When SiSn (P6$_{3}$/mmc) is calculated with PBEsol, the theoretical direct gap E$_{g}$,dir is 0.264 eV.
We ran PBE on Fe$_{4}$CuCaO$_{8}$ (R3m) and found that its formation enthalpy is -1.37 eV atom⁻¹.
We ran PBE+D3(BJ) on MoSeTe (P-6m2) (ε_[1-100] = +2.25%, uniaxial) and found that its average transverse strain is -0.403 %.
We ran PBEsol on Cd5S3Se2 (R3m) (+2% biaxial strain in the (0001) plane) and found that its out-of-plane strain normal to (0001) is -1.780 %.
When In$_{2}$PSb (P-4m2) is calculated with PET-OMAD-S (machine-learned potential) (remark: without LO-TO splitting), the ω$_{max}$(Γ) is 281 1/cm.
We ran r2SCAN+D3(BJ) on 4H-silicon carbide and found that its formation enthalpy is -0.38 eV atom⁻¹. In experiments on it, the formation enthalpy is -66.6 kJ/mol (4H).
We ran PBE on AlZnInO$_{4}$ (R3m) and found that its theoretical band gap E$_{g}$ is 0.82 eV.
When CdCl$_{2}$ (cadmium(II) chloride) (R-3m) (+1.5% axial strain along [1-100] at fixed cross-section) is calculated with PET-OMat-S+D3(BJ) (machine-learned potential), the lowest ω$_{opt}$(Γ) (< 0 if imaginary) is 121.8 1/cm.
We ran MACE-MPA-0 (machine-learned potential) on Co$_{3}$Ir$_{3}$MoTi (P-4m2) and found that its lowest ω$_{opt}$(Γ) (< 0 if imaginary) is 107.7 1/cm.
We ran PBE on HfNbV2O8 (C2/m) (ferromagnetic) and found that its magnetic moment per atom is 0.25 μB per atom.
We ran PBE on an atomically thin sheet of MoS$_{2}$ (molybdenum disulphide) (biaxially strained in plane by -2.4%) and found that its electron band mass is 0.74 m_e.
When Al$_{3}$Ru$_{2}$ (I4/mmm) is calculated with r2SCAN, the formation enthalpy is -0.78 eV atom⁻¹.
When Al$_{4}$AsSb$_{3}$ (Cm) (under biaxial strain of +0.75% in the (010) plane) is calculated with PBE, the theoretical direct gap E$_{g}$,dir is 0.702 eV.
When SnMn$_{3}$N (R-3m) is calculated with HSE06, the maximum site-projected spin moment is 3.308 Bohr magnetons. When SnMn3N (Pm-3m) is measured, the ordered moment is 2.5 μB (powder, for Mn, 250 K, neutron diffraction).
When Sn2SiC (R3m) is calculated with LDA, the cell volume per atom is 19.0 Å^3/atom.
When B2 PtHf (Pm-3m) is calculated with PBE, the density of states within about 0.2 eV of the Fermi energy is 0.807 states/eV per atom, the mean Fermi speed is 6.079 10⁵ m/s, the G$_{VRH}$ is 33.41 GPa, the modulus of elasticity (Hill average) is 94.57 GPa, the elastic stiffness c11 is 210.2 GPa and the elastic stiffness c12 is 173.5 GPa.
When Ho3Co8Sn4 (P63mc) is calculated with PBE, the formation enthalpy is -0.30 eV atom⁻¹.
When VNb$_{2}$Ta$_{3}$N$_{6}$ (P-6) (ε_[0001] = -1%, uniaxial) is calculated with PBEsol, the cell volume per atom is 10.9 Å^3/atom.
When an atomically thin sheet of GaCrS$_{2}$Cl$_{2}$ (lattice fixed to that of CrGaS$_{2}$Br$_{2}$) is calculated with PBEsol+U (remark: doubtful), the electron affinity (EA) is 6.07 eV.
We ran r2SCAN on Zr2W2C3 (R3m) (+1% biaxial strain in the (0001) plane) and found that its density of states within about 0.2 eV of the Fermi energy is 0.442 states/eV per atom, its strain energy per atom is 3.589 meV/atom and its mean in-plane normal stress in the tension-positive convention is 4.338 GPa.
We ran r2SCAN on Fe3CoPt3Ni5 (Pmm2) and found that its density of states within about 0.4 eV of the Fermi energy is 0.553 states/eV per atom, its spin polarisation in the vicinity of the Fermi level is -48.25 % and its maximum site-projected spin moment is 3.310 Bohr magnetons.
We ran PBE on Sr2HfZrO6 (P4/mmm) (remark: doubtful) and found that its directionally averaged hole effective mass (harmonic mean) is 1.244 m_e.
We ran HSE06 on Ga$_{2}$In$_{2}$Se$_{3}$Te (P3m1) (under biaxial strain of -4.5% in the (0001) plane) (remark: doubtful: the step to a band edge, which was taken from another method's bands, may not hold here) and found that its theoretical direct gap E$_{g}$,dir is 0.553 eV.
We ran MACE-MPA-0 (machine-learned potential) on Ni$_{3}$Fe$_{2}$Mn (P4/mmm) (under biaxial strain of +0.5% in the (001) plane) and found that its strain energy per atom is 0.292 meV/atom and its mean in-plane normal stress in the tension-positive convention is 0.798 GPa.